1. Hf1 Li2 O6 W1 [C2], under uniaxial strain of -0.8% in the [001] direction: DFT-PBE (remark: doubtful) hole mass (harmonic mean over directions) 1.696 m_e
2. Fe1 Mo1 [Cmme], [100] axis strained by +2%, remaining dimensions unchanged: DFT-PBE density of states within about 0.2 eV of the Fermi level 0.751 states/eV per atom, spin polarisation near the Fermi level -0.40 %, largest spin moment on one atom 2.269 μB
3. ordered SnGe$_{1.5}$Si$_{0.5}$N$_{4}$ [C2]: PBE0@PBE computed smallest direct gap 3.130 eV
4. zinc-blende ZnS [F-43m], -2.4% biaxial strain in the (001) plane: DFT-PBE static dielectric constant 9.1 [experimental value: unstrained ZnS (sphalerite, F-43m): static permittivity 8.3 (mineral)]
5. Al2 Ba7 Fe2 Si9 [Fmm2]: DFT-PBE lattice constant a 10.34 Å, lattice constant b 25.23 Å, lattice constant c 8.406 Å
6. C1 Si7 [R3m]: DFT (LDA) volume 17.4 Å³/atom
7. PbBiFeTiO6 [Imm2], +3% biaxial strain in the (001) plane: DFT (r2SCAN) volume 13.3 Å³/atom
8. D019 MgCd3 [P63/mmc]: PET-OMat-S (machine-learned potential) volume 22.0 Å³/atom [experimental value: volume 21.22 Å³/atom (diffraction)]
9. HfZrSnGeO8 [Pm]: GW (G₀W₀@PBEsol) computed band gap 3.81 eV
10. α-Zr [P63/mmc], -1.2% biaxial strain in the (0001) plane: DFT (LDA) volume 21.6 Å³/atom [experimental value: unstrained Zr (P63/mmc): volume 23.28 Å³/atom (diffraction)]
11. As1 F8 Ta1 [Cmmm], under 1 GPa pressure: PBE+D3(BJ) (remark: doubtful: the result may have an error that comes from the set-up or the analysis) electron effective mass 1.72 m_e
12. Au4 Cd6 Rb1 [P$\bar{6}$m2]: DFT (r2SCAN) formation energy -0.23 eV/atom
13. La1 Pd1 Sb2 [P4/nmm], using the LaAgSb$_{2}$ cell parameters: DFT (r2SCAN) density of states within about 0.2 eV of the Fermi level 0.758 states/eV per atom
14. ordered W$_{0.5}$Mo$_{0.5}$Se$_{0.25}$Te$_{1.75}$ [Pm]: r²SCAN+rVV10 density of states within about 0.4 eV of the Fermi level 0.246 states/eV per atom
15. C1 Hf2 N2 V1 [P3m1]: PET-OMAD-S (machine-learned potential) elastic constant C44 187.2 GPa, Poisson's ratio (Hill average) 0.239, longitudinal speed of sound in a polycrystal 6.281 km/s, transverse speed of sound in a polycrystal 3.678 km/s, elastic Debye temperature 552.0 K
16. Al6 As1 P5 [P3m1], under 2 GPa pressure: DFT-PBEsol change in volume -2.243 %
17. ordered In$_{0.5}$Ga$_{0.5}$S [R3m], (0001) biaxial strain, ε = -1%: PBE+D3(BJ) lowest optical phonon at the zone centre (negative if imaginary) 56.37 cm⁻¹
18. Fe1 Mn1 Ni2 [Pmmm], (001) biaxial strain, ε = +1%: LDA (VWN) computed band gap 0.00 eV
19. half-Heusler LiMgP, under uniaxial strain of -0.5% in the [110] direction: DFT (r2SCAN) volume 17.8 Å³/atom
20. Nb1 Ni4 Ti1 [F$\bar{4}$3m]: MACE-MPA-0 (machine-learned potential) (remark: without LO-TO splitting) highest zone-center phonon 386 cm-1
21. Co2 Fe1 Ni1 [Pmm2]: RPBE magnetic moment 1.66 μB/atom
22. Cr5 N6 Ta1 [Cm]: PET-OMat-S (machine-learned potential) lowest optical phonon at the zone centre (negative if imaginary) 132.6 cm⁻¹
23. Hf1 Mo2 O8 V1 [P$\bar{4}$m2]: DFT (r2SCAN) volume 11.9 Å³/atom
24. AsNbS4, sheet: DFT-PBEsol lattice constant a 3.360 Å, lattice constant b 6.029 Å, mean distance to the nearest neighbour 2.394 Å, height between the outermost atoms 3.248 Å